First-principles data

We ran r2SCAN+U+rVV10 on Rb3FeCl5 (space group I422) (remark: the magnetic order is undecided) and found that its largest atomic moment is 3.48 μB, its magnetisation is 0.00 T and its lead of parallel spins over the best other order is 0.0 meV per magnetic atom. We ran r2SCAN+U on Co2F5 (space group Immm) and found that its largest atomic moment is 3.10 μB, its magnetisation is 0.00 T and its lead of parallel spins over the best other order is -93 meV per magnetic atom. When V2OF3 (space group P2_1) is calculated with r2SCAN+U, the largest atomic moment is 2.00 μB, the magnetisation is 0.83 T and the lead of parallel spins over the best other order is 3 meV per magnetic atom. We ran r2SCAN+U on FePO4·H2O (space group C2/c) and found that its largest atomic moment is 3.99 μB, its magnetisation is 0.00 T and its lead of parallel spins over the best other order is -22 meV per magnetic atom. We ran r²SCAN on LiCrF4 (space group P3) (remark: the magnetic order is undecided) and found that its largest atomic moment is 2.37 μB, its magnetisation is 0.19 T and its lead of parallel spins over the best other order is -13 meV per magnetic atom. When LiGd2TaO6 (space group P2_1/c) is calculated with PBE, the largest atomic moment is 6.78 μB, the magnetisation is 0.00 T and the lead of parallel spins over the best other order is -3 meV per magnetic atom. We ran r2SCAN+U on NaCuNiF6 (space group R3) and found that its largest atomic moment is 1.61 μB, its magnetisation is 0.00 T and its lead of parallel spins over the best other order is -201 meV per magnetic atom. When Co2F7 (space group P1) is calculated with r²SCAN, the largest atomic moment is 2.84 μB, the magnetisation is 0.53 T and the lead of parallel spins over the best other order is 0.0 meV per magnetic atom. When Hf2VO5 (space group Cmcm) is calculated with PBE, the largest atomic moment is 2.05 μB, the magnetisation is 0.00 T and the lead of parallel spins over the best other order is -3 meV per magnetic atom. We ran r2SCAN+U on MnSnF6 (space group R-3) and found that its largest atomic moment is 4.28 μB, its magnetisation is 0.00 T and its lead of parallel spins over the best other order is -3 meV per magnetic atom. Measurements on WFeB (Pnma) find an ordered moment of 0.8 μB (for Fe, 8 K, neutron powder diffraction). We ran r²SCAN on WFeB (space group Pnma) and found that its largest atomic moment is 2.00 μB, its magnetisation is 0.00 T, its size of the spin polarisation at Fermi level is 0.0 % and its lead of parallel spins over the best other order is -64 meV per magnetic atom. When NaFeCl4 (space group P2_1/c) is calculated with r2SCAN+U+rVV10, the largest atomic moment is 4.01 μB, the magnetisation is 0.00 T and the lead of parallel spins over the best other order is -74.9 meV per magnetic atom. When AgMn(SO4)2 (space group C2/m) is calculated with r2SCAN+U, the largest atomic moment is 3.64 μB, the magnetisation is 0.30 T, the size of the spin polarisation at Fermi level is 100 % and the lead of parallel spins over the best other order is 6 meV per magnetic atom. When Fe2Ga5Cl9 (space group I4mm) is calculated with r2SCAN+rVV10, the largest atomic moment is 3.32 μB, the magnetisation is 0.00 T and the lead of parallel spins over the best other order is -4 meV per magnetic atom. We ran r²SCAN on UOs2Si2 (space group I4/mmm) and found that its largest atomic moment is 2.14 μB, its magnetisation is 0.00 T, its size of the spin polarisation at Fermi level is 0.0 % and its lead of parallel spins over the best other order is -5 meV per magnetic atom. We ran r²SCAN on Cu2FeCrS4 (space group I-4) and found that its largest atomic moment is 3.36 μB, its magnetisation is 0.16 T, its size of the spin polarisation at Fermi level is 100 % and its lead of parallel spins over the best other order is -134 meV per magnetic atom.